Calculated properties

## Mg10TlAs (Amm2)
r2SCAN+rVV10 results
electronic DOS in a window of about ±0.4 eV centered on the Fermi energy: 0.366 states/eV per atom

## AuMnSb (I-4m2, No. 119)
DFT (PBEsol) results
bulk modulus B: 97 GPa

## NbSi4C3Ge2 (P3m1), at 12 GPa
DFT (PBEsol) results
electronic DOS in a window of about ±0.2 eV centered on the Fermi energy: 0.351 states/eV per atom

## LiOH (P4/nmm), +2% biaxial strain in the (001) plane
DFT (LDA) results
mean atomic volume: 8.1 Å^3/atom
expt.: unstrained LiOH (P4/nmm): volume = 9.08 Å³/atom (diffraction)